Computed values

CoIn6Bi2 (space group P-62m) by DFT (PBEsol) -> volume 24.7 Å3/atom
platinum (311) surface, 4.7 Å thin film by DFT-LDA -> N(E) within ~0.2 eV of EF 1.500 states/eV per atom
RhPd5 (space group P4/mmm), (101) surface, 8.0 Å film by r2SCAN+SOC -> workfunction 4.83 eV
Sr2PtAl (11-20) surface (space group R3m), 4.3 Å thin film by optB88-vdW (remark: doubtful: it includes the strain energy of another functional's geometry) -> surface energy per unit area 0.62 J/m²
zircon-type lutetium vanadate (space group I41/amd), substitutional indium on the vanadium site (In_{V}), site fraction 1/6 by HSE06 hybrid DFT (remark: doubtful: a hybrid seldom loses a moment, so this one has probably kept a false state from its start) -> calculated largest gap near EF 3.737 eV, calculated E_gap (HOMO-LUMO) 0.000 eV, net μ_spin per cell 0.000 Bohr magnetons, maximum site-projected spin moment 0.068 Bohr magnetons; vs experiment: undoped LuVO4 (I41/amd): band gap 3.76 eV (optical absorption)
SrCaIr2Si2 (space group P4mm), neutral Ir-on-Si antisite (site 2 of 2), 24-atom cell, from the pure elements by DFT (PBEsol) -> formation energy E_f 2.59 eV
Y2InSn2 (space group P4/mbm) by HSE06 hybrid DFT (remark: doubtful) -> N(E) within ~0.2 eV of EF 0.514 states/eV per atom
FeGe2 (space group I4/mcm), Au substituting for Ge, 1 in 16 by HSE06 hybrid DFT (remark: doubtful) -> net μ_spin per cell 16.14 Bohr magnetons
CaBe2Ge2-type ThCo2P2 (100) surface, 6.0 Å thin film by HSE06 hybrid DFT -> calculated band gap 0.00 eV
TiNb2CN2 (110) surface (space group I4/mmm), 8.7 Å thin film by HSE06 hybrid DFT -> N(E) within ~0.2 eV of EF 0.310 states/eV per atom
ordered Hf0.8Ti0.2C (100) surface (space group I4/m), 3.6 Å thin film by r2SCAN meta-GGA (remark: doubtful) -> N(E) within ~0.2 eV of EF 0.227 states/eV per atom
V9Mo2 (110) surface (space group C2/m), 11.9 Å thin film by HISS -> calculated band gap 0.00 eV
TlSe-type In0.5Ga0.5Te, substitutional cobalt on the indium site (Co_{In}), site fraction 1/8 by r2SCAN meta-GGA -> length of lattice vector a 8.375 angstrom, unit-cell edge length c 6.802 angstrom, per-atom volume change ΔV/V0 -3.668 %
MoAl5 (space group R-3c) by vdW-DF3-opt1 -> N(E) within ~0.4 eV of EF 0.274 states/eV per atom
ordered WMo2Al0.5Ga0.5 (space group Pmmm) by DFT (PBEsol) -> volume 15.0 Å3/atom
Cd2AlBiO6 (space group R3), substitutional indium on the cadmium site (In_{Cd}) (site 2 of 2), site fraction 1/8 by r2SCAN+D3(BJ)-ATM -> substitutional energy -1.05 eV
TaWMo2C4 (space group P3m1) by PET-OMat-S (machine-learned potential) (remark: without LO-TO splitting) -> maximum zone-center phonon frequency (no LO-TO splitting) 723 cm-1
Sr2NiCuP2 (space group P-6m2) by rMS-RPBEl (remark: doubtful: it includes the strain energy of another functional's geometry) -> formation enthalpy -0.78 eV atom⁻¹
Ga6AlP5As2 (space group Cm), neutral P vacancy (site 5 of 5), 42-atom cell by r2SCAN+D3(BJ)-ATM -> net μ_spin per cell 1 Bohr magnetons, maximum site-projected spin moment 0.155 Bohr magnetons
Ta8V8Fe5Co3 (space group P422) by r2SCAN meta-GGA -> volume 14.0 Å3/atom
Ir4MgCd2Si (space group Amm2) by r2SCAN meta-GGA -> calculated band gap 0.00 eV
Pb5SnSe6 (space group P2/m) by HSE06 hybrid DFT -> formation enthalpy -0.58 eV atom⁻¹
CaHfIr (space group P4/nmm) by AM05 -> N(E) within ~0.4 eV of EF 0.894 states/eV per atom
2H-ScCuO2 (space group P63/mmc), Re substituting for Sc, 12.5% Re by DD-r2SCANH -> net μ_spin per cell 2 Bohr magnetons, maximum site-projected spin moment 1.809 Bohr magnetons
MgNi2P2 (space group I4/mmm), Al substituting for Ni, 1 in 10 by PBEsol+DMFT -> max. long-lived d moment (PM state) 0.049 Bohr magnetons, largest instantaneous d-shell moment m_inst 0.948 Bohr magnetons
ScHfIr2 (110) surface (space group P4/mmm), 4.4 Å thin film by TM -> workfunction 4.04 eV
NbPd6Au2 (space group Immm) by r2SCAN meta-GGA -> volume 15.7 Å3/atom
stannite-type Cu2CdSnTe4, substitutional lead on the cadmium site (Pb_{Cd}), site fraction 1/4 by r2SCAN+rVV10 -> net μ_spin per cell 0.000 Bohr magnetons, maximum site-projected spin moment 0.000 Bohr magnetons
ordered PtS0.75Se0.75Te0.5 (space group P1), substitutional arsenic on the tellurium site (As_{Te}) (site 1 of 2), site fraction 1/4 by rVV10 -> N(E) within ~0.4 eV of EF 0.356 states/eV per atom
V4Mo5 (100) surface (space group I4/mmm), 9.1 Å thin film by vdW-DF-cx -> N(E) within ~0.2 eV of EF 1.385 states/eV per atom
Nb5Mo3 (space group P4/mmm), (110) surface, 6.8 Å film by DFT (PBEsol) -> workfunction 4.63 eV
TiNb15 (space group Pm-3m) by rMS-RPBEl -> N(E) within ~0.4 eV of EF 1.469 states/eV per atom